crystal	symmetry	case	functional	remark	result	expt.
hexagonal ordered InGa₀.₅Al₀.₅O₃	P6̄m2, #187	(0001)-plane biaxial strain: -2.25%	GGA-PBE	-	calculated band gap 1.8 eV	-
orthorhombic titanium orthosilicate	Cmmm, #65	-	AM05	doubtful: it includes the strain energy of another functional's geometry	formation energy -2.8 eV per atom	-
monoclinic Li₄H₃O₃Br	P2₁/m, #11	-	PW91	-	volume 12 Å³ per atom	volume = 12.19 Å³/atom (diffraction)
hieratite (potassium fluorosilicate)	-	-	LDA	-	calculated band gap 7.8 eV	optical gap = 9.6 eV (powder, 7.3 K, exciton peak in synchrotron VUV luminescence excitation spectrum)
monoclinic barium pernitride	C2/c, #15	ε_[100] = -3.6%, uniaxial	GGA-PBEsol	-	volume 18 Å³ per atom	unstrained BaN2 (C2/c): volume = 18.39 Å³/atom (295 K, diffraction)
MgCd2Te3	P3m1	-	WC	-	calculated smallest direct gap 0.985 eV	-
InGa2Al5N8	P-42m	-0.5% biaxial strain in the (001) plane	GGA-PBE	-	volume 11 Å³ per atom	-
monoclinic ordered In₀.₂₅Ga₀.₅Al₀.₂₅As	Cm, #8	ε_[001] = +0.75%, uniaxial	LDA	-	longest distance from As to its first shell of neighbours 2.603 Å; mean transverse strain -0.192 %	-
SnGeSi2O8	P1	-	HSE06@PBE	-	calculated band gap 4.9 eV	-
monoclinic GeBiGaTe₄	P2, #3	-	LDA	-	formation energy -0.1 eV per atom	-
trigonal In₃Ga₂SbN₆	P3m1, #156	-	PET-OMAD-S (machine-learned potential)	-	volume 15 Å³ per atom	-
Ge₂SiP₃	-	2D form, both in-plane lattice constants changed by +3%	GLLB-SC	-	calculated band gap 2.4 eV	-
gamma-CuI	F-43m	-0.75% biaxial strain in the (111) plane	GFN1-xTB (tight binding)	-	hole mass (harmonic mean over directions) 0.805 m_e; energy relative to the unstrained cell 0.944 meV/atom; mean in-plane stress, positive in tension -0.672 GPa	unstrained CuI (F-43m): hole mass = 1.4 m_e (from emission band temperature shift, exciton-electron collision emission)
orthorhombic AuIn₄	Ccce, #68	-	GGA-PBEsol	-	density of states within about 0.2 eV of the Fermi level 0.379 states/eV per atom	-
orthorhombic WRuIr₂O₈	Pmmm, #47	(001)-plane biaxial strain: -4.5%	GGA-PBE	-	volume 10 Å³ per atom	-
W3MoSi8	C2/m	-1.5% uniaxial strain along [010]	MACE-MPA-0 (machine-learned potential)	-	volume 13 Å³ per atom	-
trigonal ordered CdSe₀.₅Te₀.₅	P3m1, #156	-	RPBE	-	formation energy -0.6 eV per atom	-
orthorhombic ordered AlP₀.₅Sb₀.₅	Ima2, #46	-	SevenNet-0+D3(BJ) (machine-learned potential)	-	volume 24 Å³ per atom	-
O3-NaRhO₂	R3̄m, #166	(0001)-plane biaxial strain: +0.75%	GGA-PBEsol	-	volume 11 Å³ per atom	unstrained NaRhO2 (R-3m): volume = 10.75 Å³/atom (diffraction)
tetragonal VTiC₂	P4/mmm, #123	-	GGA-PBEsol	-	elastic constant C13 120.2 GPa; elastic constant C33 656.5 GPa; elastic constant C44 191.7 GPa; Poisson's ratio (Hill average) 0.206; longitudinal speed of sound in a polycrystal 10.29 km/s; transverse speed of sound in a polycrystal 6.259 km/s	-
rhombohedral ScIn₃O₆	R3, #146	-	SevenNet-l3i5 (machine-learned potential)	-	lowest optical phonon at the zone centre (negative if imaginary) 125.9 cm⁻¹	-
RbVCrO6	Imma	-	vdW-DF-C09	doubtful	hole mass (harmonic mean over directions) 0.875 m_e	-
orthorhombic GeTiCSn	Pmm2, #25	-	PET-OMat-S (machine-learned potential)	-	volume 20 Å³ per atom	-
cubic manganese disulfide	Fd3̄m, #227	-	SCAN	-	calculated band gap 0.0 eV	MnS2 (Pa-3): band gap = 2.0 eV (approximate value quoted from Zhou et al.)
Ba2Ge	Pnma	+1% uniaxial strain along [100]	GGA-PBE	-	energy relative to the unstrained cell 0.277 meV/atom; uniaxial stress, positive in tension 0.235 GPa	-
hexagonal zinc telluride	P6₄22, #181	-	GGA-PBE	-	volume 26 Å³ per atom	ZnTe (F-43m): volume = 28.22 Å³/atom (diffraction)
monoclinic ZrSc₅N₆	C2/m, #12	-	PET-OMat-S (machine-learned potential)	-	formation energy -2.0 eV per atom	-
delta-hafnium mononitride	-	-	GGA-PBE	-	bulk modulus 272 GPa	bulk modulus = 306 GPa (rock salt)
hexagonal Nb₄C₃Hf	P6₃/mmc, #194	-	PET-OMat-S (machine-learned potential)	without LO-TO splitting	highest zone-center phonon 625 cm⁻¹	-
cubic PbRuO₃	Pm3̄m, #221	-	GGA-PBEsol	-	volume 12 Å³ per atom	-
NiAu	R-3m	-3% biaxial strain in the (0001) plane, other dimensions held	GGA-PBE	-	density of states within about 0.2 eV of the Fermi level 1.182 states/eV per atom; mean Fermi velocity 3.035 10⁵ m/s; spin polarisation near the Fermi level -64.02 %; largest spin moment on one atom 0.400 μB; energy relative to the unstrained cell 32.99 meV/atom; mean in-plane stress, positive in tension -13.29 GPa	-
orthorhombic BaPbAsI	Pmm2, #25	-	HSE06	-	calculated band gap 0.5 eV	-